1. MoGeAs in C2/m: r2SCAN meta-GGA shear modulus 102 GPa, Young's modulus 250 GPa
2. Sr2Rh12Sn7 in P-6: DFT (PBEsol) volume 18 Å³ per atom
3. Sc2GeSe in I4_1/amd, temperature: 300: Boltzmann equation in PET-MAD, on a structure that the potential relaxed and DFT didn't (remark: without scattering by electrons; metallic, and in good metals electrons carry most of the heat; the lattice part leaves out scattering by electrons, so may be too high) mean lattice thermal conductivity at 300 K by the Boltzmann equation in a learned potential 13.36 W/(m K), lattice thermal conductivity in its best direction at 300 K by the Boltzmann equation in a learned potential 16.27 W/(m K), lattice thermal conductivity in its worst direction at 300 K by the Boltzmann equation in a learned potential 7.56 W/(m K), ratio of the best direction's lattice thermal conductivity to the worst's at 300 K by the Boltzmann equation in a learned potential 2.15, mean lattice thermal conductivity with one isotope of each element at 300 K by the Boltzmann equation in a learned potential 14.27 W/(m K), lattice thermal conductivity along a at 300 K by the Boltzmann equation in a learned potential 16.27 W/(m K)
4. RhScGe in P-62m: r2SCAN meta-GGA formation energy -1.1 eV per atom
5. MgFeAl6Si2O12(BO3)2 in Pmc21: r²SCAN+U theoretical least direct gap 3.27 eV
6. Fe2HoSi2 in I4/mmm: r2SCAN meta-GGA (remark: 4f moments left out) largest atomic moment 2.58 μB, magnetisation 0.76 T, size of the spin polarisation at Fermi level 10 %, lead of parallel spins over the best other order 39 meV per magnetic atom
7. Ga2CaP2 in P6_3/mmc: rev-vdW-DF2 formation energy -0.7 eV per atom
8. Bi2Sr2Te5 in P-3m1: HSE06+D3 mean lattice thermal conductivity with one isotope of each element at 300 K by the Boltzmann equation in HSE06 2.49 W/(m K)
9. Nb5B6 in Cmmm: r2SCAN meta-GGA density 7.40 g/cm³, energy above competing phases 0 meV/atom, cohesive energy 7.14 eV/atom, states at Fermi level 0.27 per eV per atom
10. BaPd3Sn2 in P6mm, (21-31) surface: r2SCAN meta-GGA surface energy 0.8 J/m²
11. Ag2SO4 in Fd-3m: DD-r²SCANH with spin-orbit coupling theoretical band gap 4.0 eV [measured: Ag2SO4 (Fddd): optical gap = 3.86 eV (at room temperature, by diffuse reflectance, on a polycrystalline sample)]
12. Th4Ge3S in I4/mmm: r²SCAN, for the best-conducting or the mean polarisation (remark: above a zero of ε1 at 1.01 eV that is too damped to count) energy of the lowest plasmon for the best-conducting or the mean polarisation 14.51 eV
13. Cs2MnTe2 in Ibam: r²SCAN+rVV10 density 4.47 g/cm³, energy above competing phases -33 meV/atom, cohesive energy 3.12 eV/atom
14. WC-type HfS in P-6m2: r2SCAN meta-GGA volume 17 Å³ per atom
15. AlGd3O in Pm-3m: Boltzmann equation in r²SCAN (remark: without scattering by electrons or spins; metallic, and in good metals electrons carry most of the heat; the lattice part leaves out scattering by electrons, so may be too high) ratio of the best direction's lattice thermal conductivity to the worst's at 300 K by the Boltzmann equation in r2SCAN 1.00, lattice thermal conductivity in its worst direction at 300 K by the Boltzmann equation in r2SCAN 7.31 W/(m K), mean lattice thermal conductivity at 300 K by the Boltzmann equation in r2SCAN 7.31 W/(m K)
16. Zn3LuN3 in P6_3/mmc: phonons at Γ and the response to a field (r²SCAN) static permittivity, as AMSET was given it 22.7, polar phonon's effective energy 63 meV
17. Ti3HfO8 in P2/c: r²SCAN with independent particles and HSE06's gap, where absorption reaches 1 per μm (remark: by direct transitions alone, 0.14 eV above the indirect gap) photon energy at which absorption reaches 1 per μm 4.62 eV
18. SnPtTe in P2_13: r²SCAN's bands fitted to HSE06's (with spin-orbit coupling) band gap of the bands used, in HSE06 with spin-orbit coupling 0.28 eV
19. Zr4N in P2/m, (111) surface: r2SCAN meta-GGA surface energy 2.0 J/m²
20. GaFeMn14 in Cmmm: r2SCAN meta-GGA density 6.51 g/cm³, energy above competing phases 31 meV/atom, cohesive energy 3.31 eV/atom, states at Fermi level 0.65 per eV per atom
21. LuMoO4 in C2/c, (010) surface: r2SCAN meta-GGA surface energy 0.8 J/m²
22. PtPdSi2 (210) surface in P2_1/m: r2SCAN meta-GGA work function 5.2 eV
23. Co2FeB (120) surface in Pnma: r2SCAN meta-GGA surface energy 2.8 J/m²
24. Tl4SiS4 (22-1) surface in Cc: r²SCAN+rVV10 surface energy 0.3 J/m²